DFT results

rev-vdW-DF2 run on W₃SSe₅ (space group Cm) finished: mean atomic volume = 20.5 Å³/atom
Stillinger-Weber (force field) run on ZnTe finished: mean atomic volume = 28.4 Å³/atom [experiment: volume = 28.22 Å³/atom (diffraction)]
BEEF-vdW run on Al₃AsSb₂ (space group Cm), same cell size and shape as Ga₃AsSb₂ finished: calculated band gap = 0.00 eV
r2SCAN run on SrCoNiP2 (space group F222), I-4m2 order finished: density of states N(E) averaged over approximately EF ± 0.4 eV = 0.536 states/eV per atom, degree of spin polarisation around EF = 4.26 %, maximum local spin moment = 1.124 μ_B